Simulation summary

With optPBE-vdW, we obtain for Sc4AuAg2Cd (R-3m, No. 166) an electronic DOS in a window of about ±0.4 eV centered on the Fermi energy of 1.015 states/eV per atom.
With HSE12s, we obtain for BaAg2Sb2 (I4/mmm, No. 139) an electronic DOS in a window of about ±0.4 eV centered on the Fermi energy of 0.281 states/eV per atom.
With r2SCAN+D3(BJ), we obtain for InSeH (Pm, No. 6) an average volume per atom of 24.5 Å3/atom.
With r2SCAN+rVV10, we obtain for an atomically thin sheet of PbAt2 a formation energy of -0.76 eV/atom.
As measured, GdInO3 (P63cm) has a volume of 14.27 Å³/atom (273 K, diffraction). Calculations on GdInO3 (P-3m1, No. 164) (2/2 superlattice) with SevenNet-l3i5 (machine-learned potential) yield an average volume per atom of 13.6 Å3/atom.
Calculations on MoFePt2 (P4/mmm, No. 123) with HISS yield an electronic DOS in a window of about ±0.4 eV centered on the Fermi energy of 0.319 states/eV per atom, a spin polarization near the Fermi level of -11.45 % and a maximum site-projected spin moment of 3.433 μ_B.
Calculations on ordered CaSn2Se1.5S1.5 (P2/m, No. 10) (1/1 superlattice) with r2SCAN meta-GGA yield a formation energy of -1.02 eV/atom.
Calculations on MgHfNbC (P2/m, No. 10) (1/1 superlattice) with r2SCAN meta-GGA yield an electronic DOS in a window of about ±0.4 eV centered on the Fermi energy of 0.541 states/eV per atom.
Calculations on CrIrNi (P21/m, No. 11) with r2SCAN meta-GGA yield an electronic DOS in a window of about ±0.4 eV centered on the Fermi energy of 0.826 states/eV per atom.
Calculations on Sc3CuPt (P2/c, No. 13) (2/2 superlattice) with OFR2 yield a calculated E_gap of 0.00 eV.
Calculations on CsRbHfF4Br2 (Cm) (1 + 1 superlattice) with r2SCAN meta-GGA yield a formation energy of -3.16 eV/atom.
With DFT (PBEsol), we obtain for Pt2Mg3Ag3 (R-3m, No. 166) (1/1 superlattice) a formation energy of -0.34 eV/atom.
In experiments on LuCrO4 (I41/amd), the volume is 12.76 Å³/atom (diffraction). Calculations on LuCrO4 (I41/amd, No. 141) with DFT (PBEsol) yield an average volume per atom of 12.5 Å3/atom.
With HSE06 hybrid DFT, we obtain for TaNb2In (P2/c) (2 + 2 superlattice) a formation energy of 0.15 eV/atom.
Calculations on TiNbW2C3 (P2/m, No. 10) (2/2 superlattice) with DFT (PBEsol) yield an average volume per atom of 11.4 Å3/atom.
With DFT (PBEsol), we obtain for Ru3AsP (P-3m1, No. 164) (2/2 superlattice) an average volume per atom of 14.3 Å3/atom.
With r2SCAN-L, we obtain for a sheet of GaAlSeS (remark: doubtful) an electron affinity of 3.29 eV.
Calculations on AgPSe (Pnma, No. 62) with r2SCAN meta-GGA (remark: doubtful: the average over energy may be far from the value at the Fermi level itself, and can even change the other way) yield an electronic DOS in a window of about ±0.4 eV centered on the Fermi energy of 0.117 states/eV per atom.
Calculations on CsCl-type RhIn (Pm-3m) with r2SCAN meta-GGA yield an electronic DOS in a window of about ±0.4 eV centered on the Fermi energy of 0.488 states/eV per atom.
With HSE06 hybrid DFT, we obtain for ordered Pd2AgZn0.5Hg0.5 (Pmmm, No. 47) (3/3 superlattice) a formation energy of -0.37 eV/atom.
Calculations on KO (Cmce, No. 64) with PBEsol+D3(BJ) yield a 589 nm reflectivity of 7.266 %, a RI at 589 nm of 1.738, an optical extinction coefficient at a wavelength of 589 nm of 0.000, a RI at 193 nm of 1.897 and an optical extinction coefficient at a wavelength of 193 nm of 0.384.
With PET-OMAD-S (machine-learned potential), we obtain for V2Rh (C2/m) a bulk modulus K of 216 GPa.
Measurements on AlP (cubic, F-43m) find a density of 2.4 g/cm³ (300 K). Calculations on NiAs-type AlP with r2SCAN meta-GGA yield a cell length a of 3.593 angstrom, a lattice parameter c of 5.720 angstrom, a calculated density of 3.010 g/cc, a mean NN distance of 2.520 angstrom and a mean P–neighbor distance (6 nearest neighbors) of 2.520 angstrom.
Measurements on WSe2 (hexagonal, P63/mmc) find a density of 9 g/cm³. With r2SCAN+rVV10, we obtain for WSe2 (R-3m, No. 166) a calculated density of 9.250 g/cc, a mean NN distance of 2.549 angstrom, a cell length a of 3.299 angstrom, a lattice parameter c of 19.53 angstrom and a mean W–neighbor distance (6 nearest neighbors) of 2.549 angstrom.
With MACE-MPA-0 (machine-learned potential), we obtain for Pt4CuAl3 (Pmmm, No. 47) an average volume per atom of 14.3 Å3/atom.
Calculations on Nb2Ta2AlGa (P-6m2) (1 + 1 superlattice) with r2SCAN+rVV10 (remark: doubtful: it includes the strain energy of another functional's geometry) yield a formation energy of -0.22 eV/atom.
Calculations on Ni3Sb (P63/mmc) with DFT (PBEsol) yield an electronic DOS in a window of about ±0.4 eV centered on the Fermi energy of 0.799 states/eV per atom.
With DFT-LDA, we obtain for Ti8CoIr (P21/m) (2 + 2 superlattice) a calculated E_gap of 0.00 eV.
Calculations on PdCd2Cu2Au2 (Pmm2, No. 25) (1/1 superlattice) with PET-MAD-S 1.6 (machine-learned potential) yield an average volume per atom of 17.5 Å3/atom.
Calculations on TiCo (Pm-3m) with DFT (PBEsol) yield an electronic DOS in a window of about ±0.4 eV centered on the Fermi energy of 1.144 states/eV per atom, a spin polarization near the Fermi level of 12.13 % and a maximum site-projected spin moment of 0.750 μ_B.
With HSE12s, we obtain for an atomically thin sheet of Sb2S2Te (two monolayers in the same orientation, sulfur above sulfur) an ionization energy of 6.12 eV.
Calculations on TiRh4Zn2Al (P4/mmm, No. 123) with PET-MAD-S 1.6 (machine-learned potential) yield an average volume per atom of 13.6 Å3/atom.